With GFN1-xTB (tight binding), we obtain for Al6 Ga1 P7 in No. 160 (+2% uniaxial strain along [1-100]) an average volume per atom of 22 Å³/atom. With PBE, we obtain for Cr2 Mo1 N4 W1 in No. 25 (+1.5% biaxial strain in the (001) plane, other dimensions held) a calculated band gap of 0.0 eV. With SevenNet-l3i5 (machine-learned potential), we obtain for Hg1 Mg1 S4 Zn2 in No. 156 (P3m1 order with 30% unlike pairs) a heat of formation of -0.8 eV per atom. As measured, unstrained NiSi (Pnma) has a volume of 12.09 Å³/atom (diffraction). With LDA, we obtain for MnP-type nickel monosilicide in No. 62 (-1% biaxial strain in the (001) plane) an average volume per atom of 11 Å³/atom. Calculations on 2H-silicon carbide (-0.5% uniaxial strain along [11-20]) with EDIP (force field) yield an energy difference ΔE with respect to the unstrained lattice of 0.324 meV/atom and a stress along the uniaxial loading direction (positive for tension) of -1.978 GPa. Calculations on platinum silicide (PtSi) in No. 186 with SCAN yield a mean density of states in a window of roughly ±0.2 eV centred on E<sub>F</sub> of 0.287 states/eV per atom and a Fermi-surface average of v<sub>F</sub> of 10.09 10⁵ m/s. In experiments on NiFe (P4/mmm), a = 2.533, c = 3.582 Å (tetrataenite, X-ray diffraction). In experiments on NiFe (tetrataenite, P4/mmm), the density is 8.275 g/cm³ (calculated from cell). Calculations on L10 NiFe in P4/mmm with PBEsol yield a unit-cell edge length a of 2.467 Å, a unit cell dimension c of 3.533 Å, a mass per unit volume of 8.847 g/cc, a nearest-neighbor distance averaged over all atoms of 2.467 Å, a minimum first-shell coordination distance d<sub>min</sub> of Ni of 2.467 Å and a maximum first-shell bond length around nickel of 2.483 Å. With r²SCAN, we obtain for B1 In1 Sb2 in No. 115 (-1% biaxial strain in the (001) plane) an average volume per atom of 26 Å³/atom. Calculations on CeGdCuO4 in Cmcm with r²SCAN yield a mean density of states in a window of roughly ±0.4 eV centred on E<sub>F</sub> of 0.345 states/eV per atom, a spin polarization near the Fermi level of 77.86 % and a highest spin magnetic moment among all atomic sites of 6.857 Bohr magnetons. Calculations on a nanosheet of Cu2 S2 Se2 W1 with LDA (remark: doubtful) yield a VBM depth below vacuum of 5.8 eV. When unstrained AgTaO3 (R3c) is measured, the volume is 12.10 Å³/atom (diffraction). With r²SCAN, we obtain for silver tantalate (AgTaO<sub>3</sub>) in No. 221 (-2% biaxial strain in the (001) plane) an average volume per atom of 12 Å³/atom. With r²SCAN, we obtain for 8H-zinc sulfide in No. 186 (+1% uniaxial strain along [0001]) an energy difference ΔE with respect to the unstrained lattice of 0.648 meV/atom and a stress along the uniaxial loading direction (positive for tension) of 1.252 GPa. Experiment gives In1 K1 Se2 (C2/c) an optical gap of 2.71 eV (at an unstated temperature, from a Tauc plot of absorption, on a film). With PBE, we obtain for In1 K1 Se2 in No. 122 a calculated band gap of 1.4 eV. Calculations on SnSi4C5 in P3m1 with GFN1-xTB (tight binding) yield an elastic stiffness coefficient c<sub>13</sub> of 80.27 GPa, an elastic stiffness coefficient c<sub>33</sub> of 421.6 GPa and an elastic stiffness coefficient c<sub>44</sub> of 92.61 GPa. Calculations on Co2 Ni1 Si6 in No. 164 (-1.2% biaxial strain in the (0001) plane) with PBEsol yield an average volume per atom of 12 Å³/atom. In the lab, GaN (P63mc) shows a volume of 11.52 Å³/atom (diffraction). With PBE, we obtain for gallium nitride (GaN) in No. 194 (started as P63/mmc) an average volume per atom of 12 Å³/atom. Experiment gives SiO2 (P42/mnm) an optical gap of 8.75 eV (single crystal, 290 K, optical absorption threshold). Calculations on stishovite (silica) with HSE06@PBE yield a calculated band gap of 7.2 eV. Calculations on ordered Sc<sub>0.5</sub>In<sub>0.5</sub>N in No. 156 with optB88-vdW yield a heat of formation of -0.9 eV per atom. With PET-OMat-S (machine-learned potential), we obtain for Co1 Cu1 Ni2 in No. 12 (-2% biaxial strain in the (001) plane) an energy difference ΔE with respect to the unstrained lattice of 8.425 meV/atom and an average in-plane stress (tensile positive) of -6.362 GPa. With rev-vdW-DF2, we obtain for ordered CuS<sub>0.5</sub>Se<sub>0.5</sub> in No. 156 an average volume per atom of 18 Å³/atom. Calculations on Mo2S2SeTe in P3m1 with GW (G0W0@PBE) yield a calculated band gap of 0.7 eV. Experiment gives HfSiO4 (I41/amd) a formation enthalpy of -2050 kJ/mol (powder, 298 K, drop solution calorimetry). With PBE, we obtain for hafnium silicate (HfSiO<sub>4</sub>) in No. 20 a heat of formation of -3.0 eV per atom. With PBEsol, we obtain for Al1 In2 Sb3 in No. 156 a modulus of rigidity (Hill average) of 23.15 GPa, a Young's modulus E in the Hill approximation of 59.52 GPa, an elastic stiffness coefficient c<sub>11</sub> of 81.25 GPa, an elastic stiffness coefficient c<sub>12</sub> of 31.09 GPa, an elastic stiffness coefficient c<sub>13</sub> of 26.08 GPa and an elastic stiffness coefficient c<sub>33</sub> of 86.89 GPa. Calculations on La4MgOS6 in P63mc (+3% uniaxial strain along [0001]) with PBE yield an average lateral strain of -0.728 %.